Simulation summary

formula, symmetry, system, method, remark, result, observed
stishovite (O2Si), -, "(001) face, thickness t = 6.7 Å", PBE+D3(BJ), -, calculated band gap 2.46 eV, "bulk O2Si (P42/mnm): optical gap 8.75 eV (single crystal, 290 K, optical absorption threshold)"
CaCdSi2O6, C2/c, "neutral O vacancy (site 1 of 3), 40-atom cell, from the pure elements", r²SCAN, -, defect formation energy 6.36 eV, -
Cu2GaMnTe4, "I-4, no. 82", "Sn_Ga center, site fraction 1/4", GGA-PBEsol, -, lattice constant a 5.983 Å; lattice constant c 12.01 Å; mean distance from the doped site to its 4 nearest neighbours 2.803 Å; change in volume per atom 1.657 %, -
ilmenite MgO3Sn (0001) surface, -, thickness t = 19.0 Å, GGA-PBE, -, electron affinity 3.40 eV, -
PdPt3, "Pm-3m, no. 221", -, PET-OMAD-S (machine-learned potential), -, energy of formation -0.04 eV per atom, -
BaCd2P2 (10-11) surface, "P-3m1, no. 164", thickness t = 3.4 Å, PBE0@PBE, -, ionization potential 4.58 eV, -
ordered In0.5Ga0.5Bi (001) surface, "P4_2/nmc, no. 137", thickness t = 14.8 Å, GGA-PBE, -, surface energy 0.18 J/m², -
LuNiP (110) surface, "F-43m, no. 216", thickness t = 8.2 Å, PET-OMat-S+D3(BJ) (machine-learned potential), -, surface energy 1.81 J/m², -
PtS2Te2Zr, "Pm, no. 6", -, GGA-PBE, doubtful: it includes the strain energy of another functional's geometry, energy of formation -0.72 eV per atom, -
rutile O2Sn (001) surface, -, thickness t = 8.0 Å, PBE0@PBE, -, ionization potential 8.17 eV, "O2Sn (rutile, P42/mnm): ionisation energy 8.5 eV"
ordered W0.5Mo0.5Se2, "Pm, no. 6", "sheet, thickness 1 layer", PBE+D3(BJ), -, cleavage energy 0.56 J/m², -
rutile-type O2Zr (001) surface, -, thickness t = 6.5 Å, LAK, -, ionization potential 6.83 eV, -
cubic Rb2S (111) surface, -, thickness t = 13.6 Å, PBE+D4, -, electron affinity 1.01 eV, -
MgO3Si, "C2/m, no. 12", "Al_Si center, 25% Al substitution", GGA-PBEsol, -, net spin moment of the cell 1 μB; largest spin moment on one atom 0.399 μB, -
Al5As4GaSb2, "Cm, no. 8", -, WC, doubtful: it includes the strain energy of another functional's geometry, energy of mixing from Al3As2Sb and Ga3As2Sb in the Imm2 structure -2.812 meV/atom, -
NaPSn, "Cmc2_1, no. 36", "S_P center, 1 in every 8, with +1% equibiaxial strain parallel to (10-10) in the ordered crystal's frame", GGA-PBEsol, doubtful: it includes the strain energy of another functional's geometry, substitution energy -0.54 eV, -
GeO4Ti (100) surface, "Cmmm, no. 65", thickness t = 6.4 Å, GGA-PBEsol, -, mean distance to the nearest neighbour 1.827 Å; distance between the film's outermost nuclei 5.904 Å; shortest distance between two atoms 1.770 Å, -
AlZr, "P4/mmm, no. 123", -, PET-MAD-S 1.6 (machine-learned potential), -, volume 19.2 Å³ per atom, -
Cu3NbS2Se2, "Cmm2, no. 35", "neutral V_Nb center, 32-atom simulation cell, with respect to the elemental phases", PET-OMat-S (machine-learned potential), -, defect formation energy 5.36 eV, -
Cu3Se2, P-421m, "(100) surface, 12.5 Å film", GGA-PBE, -, density of states within about 0.2 eV of the Fermi level 0.688 states/eV per atom, -
GaN, R-3m, "(11-20) surface, 4.7 Å film", PBE+D3(BJ), doubtful: it includes the strain energy of another functional's geometry, surface energy 1.68 J/m², -
Hg2Mg2S3Se (11-20) surface, "R3m, no. 160", thickness t = 6.3 Å, r²SCAN, -, calculated smallest direct gap 2.069 eV, -
AsKMg (11-20) surface, "P6_3mc, no. 186", thickness t = 8.9 Å, HSE06@PBE, -, ionization potential 3.07 eV, -
Ga3AlAs2P2, Cm, "(010) surface, 5.9 Å film", r²SCAN+D3(BJ)-ATM, -, electron affinity 4.90 eV, -
Si3Ge2Sn, P3m1, -, SevenNet-0 (machine-learned potential), -, energy of formation 0.06 eV per atom, -
GaIn2O6Sc, "R3, no. 146", -, SevenNet-l3i5 (machine-learned potential), -, energy of formation -2.09 eV per atom, -
γ-CuI, "F-43m, no. 216", -, r²SCAN, -, lattice constant a 6.023 Å; density 5.790 g/cm³; mean distance to the nearest neighbour 2.608 Å; shortest distance between two atoms 2.608 Å, "a = 6.06 Å (zincblende), density 5.63 g/cm³ (298 K)"
L12 MnPt3 (111) surface, -, thickness t = 11.2 Å, revPBE, doubtful: it includes the strain energy of another functional's geometry, surface energy 1.40 J/m², -
CCrMoN (11-20) surface, "P3m1, no. 156", thickness t = 5.6 Å, GGA-PBE, doubtful, work function 4.21 eV, -
ordered Hf0.5Ti1.5N, "Pmn2_1, no. 31", -, PET-MAD-S 1.6 (machine-learned potential), -, energy of formation -1.44 eV per atom, -
BS4V (100) surface, "I-4, no. 82", thickness t = 5.1 Å, GGA-PBE, -, calculated smallest direct gap 0.471 eV, -
AlInMgO4, "Imma, no. 74", -, HSE06@PBE, -, calculated widest gap near the Fermi level 4.284 eV; calculated gap between filled and empty levels 4.284 eV, -